We ran PBEsol on orthorhombic ordered W0.8Mo0.2N in Amm2, #38 (under uniaxial strain of -1% in the [010] direction) and found that its theoretical electronic band gap is 0.0 eV.

When orthorhombic HfV3Si8 in Amm2, #38 (under uniaxial strain of -0.75% in the [001] direction) is calculated with PBEsol, the N(E) within ~0.4 eV of EF is 0.530 states/eV per atom, the elastic strain energy is 0.276 meV/atom and the uniaxial stress (tension positive) is -0.768 GPa.

We ran PBE on rhombohedral ordered Ga0.5Al0.5As0.5Sb0.5 in R3m, #160 (+0.8% (0001) biaxial strain) and found that its strain perpendicular to the (0001) plane is -0.359 %.

When orthorhombic ordered W0.5Mo0.5S0.5Se1.5 in Pmn21, #31 (+1% (010) biaxial strain) is calculated with PBE+D3(BJ), the harmonic mean of the directional hole effective masses is 0.773 m₀, the elastic strain energy is 2.606 meV/atom and the ⟨σ∥⟩ (tension positive) is 2.332 GPa.

When hexagonal InBN2 in P-6m2, #187 is calculated with rev-vdW-DF2 (remark: without LO-TO splitting), the maximum zone-center phonon frequency (no LO-TO splitting) is 883 cm⁻¹.

When tetragonal In2AlP2Sb in I-4m2, #119 (-0.75% (001) biaxial strain) is calculated with r2SCAN, the elastic strain energy is 0.892 meV/atom and the ⟨σ∥⟩ (tension positive) is -0.717 GPa.

We ran PBEsol on Li2BeSiO4 in C2221 (-1.5% biaxial strain in the (001) plane) and found that its mean atomic volume is 9 Å³/atom. Measurements on unstrained Li2BeSiO4 (Pc) find a volume of 8.88 Å³/atom (diffraction).

We ran SevenNet-l3i5 (machine-learned potential) on triclinic TaSbO5 in P1, #1 (67% unlike-species pairs, P1 ordering) and found that its E_f is -2.0 eV atom⁻¹.

When orthorhombic FeIrNi in Imm2, #44 is calculated with BLYP (remark: not the ground state; doubtful), the mean atomic volume is 12 Å³/atom.

We ran MACE-MPA-0 (machine-learned potential) on Ge2Sb2SeTe4 in Cm (+1.6% biaxial strain in the (001) plane) and found that its mean atomic volume is 32 Å³/atom.

When AgI in Fm-3m is calculated with PBE (remark: without LO-TO splitting), the maximum zone-center phonon frequency (no LO-TO splitting) is 49 cm⁻¹. When AgI (P63mc) is measured, the highest zone-centre phonon is 112 cm⁻¹ (nanostructure, Raman scattering).

We ran HSE06@PBE on hexagonal La2O3 and found that its theoretical electronic band gap is 5.8 eV. When it is measured, the band gap is 6.0 eV.